DFT results

lead diselenide (I4/mcm) by r2SCAN → magnetic moment 0.00 μB/atom
Hf$_2$PS$_2$ (P6$_3$/mmc) by r²SCAN+rVV10 → density 7.26 g/cm³, cohesive energy 6.23 eV/atom, states at Fermi level 0.359 per eV per atom
Cd$_3$PCl$_3$ (P$\bar{3}$m1) by PBE → volume 27.1 Å³/atom [experiment: volume 25.71 Å³/atom (diffraction)]
RbMnFeSe3 (C2221) by r2SCAN → magnetic moment 0.00 μB/atom
Lu$_2$HfO$_5$ (P$\bar{1}$) by r2SCAN → formation energy -3.83 eV/atom
scandium(III) sulfide (Fddd) by HSE06 → theoretical least direct gap 2.02 eV [experiment: band gap 2.8 eV]
MnBe$_2$ (P6$_3$/mmc), no spin by r2SCAN → bulk modulus 201 GPa
Cs$_2$LiFe(CN)$_6$ (Fm$\bar{3}$m) by r²SCAN+rVV10 → volume 17.8 Å³/atom [experiment: volume 18.46 Å³/atom (diffraction)]
Li$_5$AsSe$_4$ (P2$_1$/m) by r2SCAN → volume 20.4 Å³/atom
D03 Ni$_3$Sb by r²SCAN+rVV10 → density 9.91 g/cm³, energy above competing phases 58 meV/atom, cohesive energy 4.46 eV/atom, states at Fermi level 0.60 per eV per atom
Ni$_6$Ga$_2$Al$_5$ (P4/mmm) by r2SCAN → density 6.46 g/cm³, energy above competing phases 26 meV/atom, cohesive energy 4.55 eV/atom, states at Fermi level 0.39 per eV per atom
ScPt$_2$Sn (Fm$\bar{3}$m) by PBE → magnetic moment 0.00 μB/atom
SrNiF$_5$ (C2/m) by r²SCAN+U → largest atomic moment 0.91 μB, magnetisation 0.00 T, lead of parallel spins over the best other order -70 meV per magnetic atom
KPd2As2 (I4/mmm) by r2SCAN → volume 22.5 Å³/atom
K$_2$Be(SO$_4$)$_2$ (P3) by HSE06 → theoretical least direct gap 6.47 eV, density 2.29 g/cm³, energy above competing phases 67 meV/atom
Cs2BrCl (P4/mmm) by r²SCAN+rVV10 → volume 36.3 Å³/atom